crystal & symmetry & system & method & remark & calculated energy gap [eV] & observed \\
\hline
tetragonal TiPtPd₂ & P4/mmm, tetragonal & on the lattice of HfPtPd2 & HSEsol+SOC & - & 0.00 & - \\
cubic ZrAuGa & F4̄3m, cubic & - & HSE06 hybrid DFT & - & 0.92 & - \\
hexagonal CaCdSi & P6₃/mmc, hexagonal & - & optB86b-vdW & - & 0.00 & - \\
KAgO2 & C2/c & - & HISS+SOC & - & 3.83 & - \\
tetragonal WCuAl₄ & P4/mmm, tetragonal & - & r2SCAN meta-GGA & - & 0.00 & - \\
rhombohedral CdHfAs₂ & R3̄m, rhombohedral & - & DFT-LDA & - & 0.00 & - \\
orthorhombic Ga₅AlN₆ & Cmmm, orthorhombic & -1% biaxial strain in the (001) plane & r2SCAN meta-GGA & - & 1.25 & - \\
monoclinic CsLiSnBr₄Cl₂ & C2, monoclinic & -2% biaxial strain in the (001) plane & HSE06 hybrid DFT & - & 3.42 & - \\
GdSnN & P4/nmm & at 2 GPa & HSEsol & - & 0.00 & - \\
cubic CaYIr₄ & F4̄3m, cubic & - & r2SCAN meta-GGA & - & 0.00 & - \\
Rb4RuO4 & C2/m & +2.25% shear strain between [100] and [010] & vdW-DF-cx & - & 0.28 & - \\
Sr2AlNbO6 & Fm-3m & +3% biaxial strain in the (111) plane & HSE06 hybrid DFT & - & 4.32 & - \\
AgCd2GaSe4 & I-42m & - & HSE06 hybrid DFT & - & 1.40 & AgCd2GaSe4 (Pmn21): band gap 1.7 eV (293 K, optical absorption edge) \\
TiPtCu4 & F-43m & - & HSE06 hybrid DFT & - & 0.00 & - \\
tetragonal InSb & I4/m, tetragonal & on the lattice of InBi & HSE06 hybrid DFT & - & 0.00 & unstrained InSb (zincblende, F-43m): band gap 0.18 eV (298 K) \\
Hf3Zr2TiSn2 & Fmmm & - & HSE06 hybrid DFT & - & 0.00 & - \\
tetragonal CGe₃ & P4̄m2, tetragonal & - & HSE06 hybrid DFT & - & 0.00 & - \\
Ge3Si & Pmma & +3% biaxial strain in the (010) plane & GGA-PBEsol & - & 0.00 & - \\
tetragonal Na₂TlPO₄ & I4̄2m, tetragonal & - & HSEsol & - & 4.71 & - \\
monoclinic Ba₄MgZn₃Al₂ & Cm, monoclinic & - & r2SCAN meta-GGA & - & 0.00 & - \\
tetragonal Ti₂MoGa & P4/mmm, tetragonal & - & MS2 & - & 0.00 & - \\
monoclinic MoCu & P2₁/m, monoclinic & - & HSE06 hybrid DFT & - & 0.00 & - \\
monoclinic Fe₂GaC & C2/m, monoclinic & - & PBEsol+DMFT & not the ground state & 0.00 & - \\
tetragonal LuAu₄ & I4/mmm, tetragonal & on the lattice of LaAu4 & optB86b-vdW & - & 0.00 & - \\
tetragonal CdGe₄Te₅ & I4/mmm, tetragonal & on the lattice of CdSn4Te5 & revTPSS & - & 0.00 & - \\
cubic CaLi₂ & Fd3̄m, cubic & on the lattice of CaAl2 & GGA-PBEsol & - & 0.00 & - \\
α-MgH2 & P42/mnm & at 4.5 GPa & HSE06 hybrid DFT & - & 4.98 & - \\
trigonal Ga₂Al₂PN₃ & P3m1, trigonal & - & HSE06 hybrid DFT & - & 0.00 & - \\
LiCuGa2Se4 & I-4 & +0.75% uniaxial strain along [110] & DFT-LDA & - & 0.83 & - \\
triclinic Li₂CaMgBr₄Cl₂ & P1, triclinic & -2% uniaxial strain along [010] & M11 & - & 10.74 & - \\
SnGe2SiO8 & C2/m & - & DFT-LDA & - & 2.03 & - \\
rhombohedral NaYBi₂O₆ & R3, rhombohedral & on the lattice of NaScBi2O6 & GGA-PBEsol & - & 0.96 & - \\